When unstrained TaNi2Al (Heusler, Fm-3m) is measured, the band gap is 0 eV (a metal, no gap). We ran DFT (PBEsol) on TaNi₂Al [Fm3̄m, #225] (+1% biaxial strain parallel to (001), zero out-of-plane strain) and found that its theoretical energy band gap is 0.00 eV.
When BaSrCdBr₆ [Imm2, #44] is calculated with BLYP (remark: doubtful: it relaxed to a cell whose proportions differ from the given one's by over 8%), the formation enthalpy is -1.74 eV/atom.
When SnSi₅C₆ [P3m1, #156] is calculated with rev-vdW-DF2, the harmonic mean of the directional hole effective masses is 0.616 mₑ.
When L21 MnPd₂In (-1.5% (001) biaxial strain) is calculated with HSE06 hybrid DFT, the lowest zone-centre optic mode frequency (negative when imaginary) is 98.82 cm-1.
Experimentally, unstrained InSe (P-6m2) has a highest zone-centre phonon of 226 cm⁻¹ (Raman scattering). When ε-indium monoselenide (+0.5% uniaxial deformation along [112̄0]) is calculated with r2SCAN+D3(BJ) (remark: without LO-TO splitting), the top zone-centre optical mode is 228 cm-1.
When Na2LaYSe4 [P2/m] is calculated with DFT (PBEsol) (remark: doubtful), the electron band mass is 0.52 mₑ.
We ran HSE06 hybrid DFT on Ge₄Sn [R3m, #160] and found that its volume is 25.3 A^3/atom.
We ran PET-MAD-S 1.6 (machine-learned potential) on AuCuAl [Ama2, #40] and found that its formation enthalpy is -0.28 eV/atom.
We ran r2SCAN meta-GGA on scandium(III) sulfide [C2/m, #12] and found that its lowest zone-centre optic mode frequency (negative when imaginary) is 83.35 cm-1, its mean high-frequency relative permittivity is 7.153 and its direction-averaged n(0) is 2.675.
We ran HSE06 hybrid DFT on Ag₂NaInBr₄ [P2/m, #10] (at the lattice parameters of K₂NaInBr₄) (remark: without LO-TO splitting) and found that its top zone-centre optical mode is 153 cm-1.
We ran GFN1-xTB (tight binding) on zinc-blende beryllium selenide (+2.4% biaxial strain parallel to (111), zero out-of-plane strain) and found that its lowest zone-centre optic mode frequency (negative when imaginary) is 513.3 cm-1.
When PbO2 [I4/m] (-3% uniaxial strain along [110]) is calculated with DSH+SOC, the theoretical minimum direct band gap is 2.462 eV.
When SrCu2Te2 [I4/mmm] is calculated with DFT (PBEsol), the lowest zone-centre optic mode frequency (negative when imaginary) is 34.13 cm-1.
We ran SevenNet-0 (machine-learned potential) on LiSr₂AuO₄ [P4/mmm, #123] (remark: without LO-TO splitting) and found that its top zone-centre optical mode is 591 cm-1.
We ran DFT (PBEsol) on SrCu2In2 [I4/mmm] and found that its phonon-limited basal-plane resistivity at 300 K is 9.265 uOhm cm, its phonon resistivity ρ_ph parallel to c at T = 300 K is 14.64 uOhm cm, its electron-phonon coupling strength λ is 0.342 and its mean free path of electrons at 300 K is 11.01 nm.
We ran PET-OMat-S+D3(BJ) (machine-learned potential) on PtSSe [C2/m, #12] (+1.2% (100) biaxial strain) and found that its volume is 20.7 A^3/atom.
When SrP2O6 [P-31m] is calculated with SCAN+rVV10, the theoretical minimum direct band gap is 6.651 eV.
We ran vdW-DF2 on Lu2PdAg [P4/mmm] and found that its lowest zone-centre optic mode frequency (negative when imaginary) is 60.74 cm-1.
When B₂NP [P4̄m2, #115] is calculated with GFN1-xTB (tight binding), the harmonic mean of the directional hole effective masses is 0.402 mₑ, the Hill-averaged shear modulus G_H is 190.8 GPa, the polycrystalline Young's modulus (Hill) is 450.6 GPa, the elastic stiffness constant C11 is 512.4 GPa and the elastic stiffness constant C12 is 48.35 GPa.
We ran vdW-DF3-opt2 on CsKPbF₆ [P3m1, #156] (remark: doubtful) and found that its harmonic mean of the directional hole effective masses is 4.722 mₑ.
When Rb₂ThAu₂Te₄ [C2/m, #12] is calculated with DFT (PBEsol), the Hill-averaged shear modulus G_H is 8.32 GPa, the polycrystalline Young's modulus (Hill) is 21.61 GPa, the VRH Poisson's ratio is 0.299, the v_L (polycrystal) is 2.035 km/s, the polycrystalline transverse sound velocity is 1.090 km/s and the θ_D^el is 111.4 K.
When PbMgC2O6 [R-3] is calculated with DFT (PBEsol), the lowest zone-centre optic mode frequency (negative when imaginary) is 81.12 cm-1.
We ran DFT-LDA on Mn₈B₃C [P422, #89] and found that its mean density of states in a window of roughly ±0.4 eV centred on E_F is 1.052 states/eV per atom.
We ran DFT (PBEsol) on GaAl₂N₃ [P4/nmm, #129] (at 5 gigapascals) and found that its volume is 8.5 A^3/atom.